Computed values

At the AM05 level, a Nb atom occupying a Se lattice site in Li4SeO5 (space group C2/c) (1 in every 4 substituted) (remark: doubtful: it includes the strain energy of another functional's geometry) shows a substitution energy of -5.07 eV.
At the SOGGA level, a Mo atom occupying a vanadium lattice site in TaVPd6 (space group P4/mmm) (1 in every 4 substituted) (remark: doubtful: the average over energy may be far from the value at the Fermi level itself, and can even change the other way) shows a spin polarization near the Fermi level of 72.37 %.
According to HSE06, a neutral Y vacancy in Y3MnAl3Ge2 (space group P-62m) (27-atom cell) (remark: not the ground state) has a DOS within ~0.4 eV of EF of 0.345 states/eV per atom, a spin polarization near the Fermi level of -1.39 % and a largest local spin magnetic moment μ_spin of 3.987 Bohr magnetons.
According to r2SCAN, ordered SnSi1.5Ge1.5C (space group C2) has a cell parameter a of 11.39 angstrom, a length of lattice vector b of 5.263 angstrom and a unit-cell parameter c of 8.233 angstrom.
At the HSE06 level, Sr2ZnNAs(100) (space group P2_1/m) (slab thickness = 13.0 Å) shows an average nearest-neighbor distance of 2.305 angstrom, a vertical distance between the film's topmost and bottommost nuclei of 10.79 angstrom and a closest atom–atom distance of 1.913 angstrom.
At the HSE06 level, a Te atom occupying a Se lattice site in Bi3SeS3 (space group P2_1/m) (1 in every 4 substituted) shows a DOS within ~0.4 eV of EF of 0.199 states/eV per atom.
At the AM05 level, CmPd3 (space group Pm-3m) (remark: doubtful) shows a DOS within ~0.4 eV of EF of 0.732 states/eV per atom.
At the HSE06 level, MgRuIrSn (space group F-43m) shows a DOS within ~0.2 eV of EF of 0.224 states/eV per atom and a Fermi velocity averaged over the Fermi surface of 10.96 10⁵ m/s.
At the r2SCAN level, an Au atom occupying a Cu lattice site (next to 2 Al, 6 Cu, 2 Nb and 2 Ta) in TaNbCu3Al3 (space group P4mm) (1 in every 12 substituted) shows a cell parameter a of 3.846 angstrom, a unit-cell parameter c of 8.029 angstrom, an avg. dopant–NN distance (12 neighbors) of 2.732 angstrom and an atomic volume change ΔΩ/Ω0 of 1.394 %.
According to r2SCAN, MgSc2Hf(11-20) (space group R-3m) (slab thickness = 11.1 Å) has an average nearest-neighbor distance of 3.061 angstrom, a vertical distance between the film's topmost and bottommost nuclei of 9.637 angstrom and a closest atom–atom distance of 2.959 angstrom.
At the vdW-DF-cx level, La2Sc2BiSb (space group I4mm) shows a DOS within ~0.4 eV of EF of 1.382 states/eV per atom.
According to r2SCAN, V2Ru3Ge2 (space group R3m) has a cell parameter a of 4.164 angstrom, a unit-cell parameter c of 20.22 angstrom, a ρ_calc of 9.031 g/cm3, an average nearest-neighbor distance of 2.484 angstrom and a closest atom–atom distance of 2.442 angstrom.
According to SevenNet-l3i5 (machine-learned potential), BaAu5 (space group P6/mmm) has an atomic volume of 23.6 Å3/atom. Experimentally, it has a volume of 21.23 Å³/atom (diffraction).
According to SOGGA, Nb8Au(100) (space group I4/mmm) (slab thickness = 14.5 Å) has an electron work function of 3.82 eV.
According to r2SCAN, a neutral Si-on-Pd antisite in Pd2Ni3GeSi3 (space group Amm2) (vs. pure elements, 36 atoms/cell) has a formation energy of 1.99 eV.
At the r2SCAN+rVV10 level, Sn2PtS2Se4 (space group P3m1) shows a cell parameter a of 3.731 angstrom and a unit-cell parameter c of 17.55 angstrom.
At the PBEsol level, a neutral Si vacancy (site 1 of 2) in Cu2Si (space group P-62m) (27-atom cell, Si-rich) shows a formation energy of 0.43 eV.
According to r2SCAN, In2Sn7(10-10) (space group P-31m) (slab thickness = 4.9 Å) (remark: doubtful: the cells may differ in a second way, such as a distortion that only some of them made, so their differences needn't come from the stated change) has a surface energy σ of 0.33 J/m^2.
According to LDA, TiNi2(10-10) (space group P6_3/mmc) (slab thickness = 12.2 Å) has a DOS within ~0.2 eV of EF of 1.391 states/eV per atom.
At the r2SCAN+rVV10 level, a Ni atom occupying an Ir lattice site in ZrIrP (space group P31m) (1 in every 9 substituted) (remark: doubtful: it includes the strain energy of another functional's geometry) shows a substitution energy of 0.06 eV.
According to SCAN, Nb2V2N5 (space group Cm) has a calculated band gap Eg of 0.00 eV.
At the PBEsol level, PtPd4Cu4(110) (space group I4/mmm) (slab thickness = 11.4 Å) shows a surface energy σ of 1.82 J/m^2.
At the r2SCAN+D3(BJ) level, a sheet of CdI2 (space group P-3m1) (4 layers) shows an E_vac − E_VBM of 6.60 eV.
According to mBEEF, Al2B5N5As2 (space group R3m) (remark: doubtful: it includes the strain energy of another functional's geometry) has a formation energy from the elements of -0.48 eV atom⁻¹.
According to PBEsol, a (10-10)-oriented film of Sc2FeCo3 (thickness ≈ 8 Å, indices referred to the ordered cell, Nb substituted for the outermost Sc) has a calculated band gap Eg of 0.00 eV.
At the HSE06 level, Ba6NiCu(10-10) (space group P-31c) (slab thickness = 13.2 Å) shows a DOS within ~0.2 eV of EF of 0.750 states/eV per atom.
At the r2SCAN level, ZrPtIn(110) (space group F-43m) (slab thickness = 6.7 Å) shows an electron work function of 3.92 eV.
At the SCAN level, SrCa4Bi2O2 (space group Pmm2) shows an atomic volume of 25.1 Å3/atom.
At the MACE-MPA-0 (machine-learned potential) level, As substituting for S in Sc2GeS (space group R-3m) (1 in 7) shows a substitution energy of 1.34 eV.
According to HSE06, a Sb atom occupying a Cd lattice site (site 3 of 3) in ordered CdS0.25Te0.75 (space group Pmn2_1) (1 in every 16 substituted) has a cell parameter a of 9.144 angstrom, a length of lattice vector b of 7.797 angstrom, a unit-cell parameter c of 7.432 angstrom, an avg. dopant–NN distance (4 neighbors) of 3.016 angstrom and an atomic volume change ΔΩ/Ω0 of 1.553 %.
At the MACE-MPA-0 (machine-learned potential) level, FeZn2 (space group I4_1/amd) shows an elastic tensor component C44 of 72.02 GPa, a Poisson's ratio (Voigt–Reuss–Hill average) of 0.318, an isotropic aggregate VP of 4.726 km s⁻¹, a transverse wave speed cT in a polycrystalline solid of 2.439 km s⁻¹ and an elastic Debye temperature θD of 343.4 K.
According to PBEsol, a (10-11)-oriented film of Fe3Ga2 (t ≈ 8 Å, outermost Fe atoms replaced with Ru) has a calculated band gap Eg of 0.00 eV.